Within DFT (PBE), YLuGa2O6 (I-42m) (at 5 GPa) is found to have a volume of 10.8 Å³ per atom.
Within rev-vdW-DF2, trigonal Mo3TiSe3Te5 (#156) (+1.5% biaxial strain in the (0001) plane) is found to have a volume of 24.3 Å³ per atom.
tetragonal Hf4CN3 (#139) was studied in r2SCAN meta-GGA, where its volume equals 11.7 Å³ per atom.
Within DFT (PBE), YAlO3 (R-3c) (+3% biaxial strain in the (0001) plane) is found to have a volume of 10.8 Å³ per atom. When unstrained YAlO3 (P63/mmc) is measured, the volume is 12.34 Å³/atom (diffraction).
rhombohedral barium lead fluoride (BaPbF4) (#166) was studied in DFT (PBE), where its volume equals 19.2 Å³ per atom.
rhombohedral HfLi2TeO6 (#146) was studied in DFT (PBEsol), where its volume equals 10.6 Å³ per atom.
rhombohedral zinc scandium gallium oxide (Zn3ScGaO6) (#160) was studied in DFT (PBE), where its volume equals 12.3 Å³ per atom.
hexagonal yttrium titanium oxide (Y3TiO6) (#189) (+0.75% biaxial strain in the (0001) plane) was studied in r2SCAN meta-GGA, where its volume equals 17.3 Å³ per atom.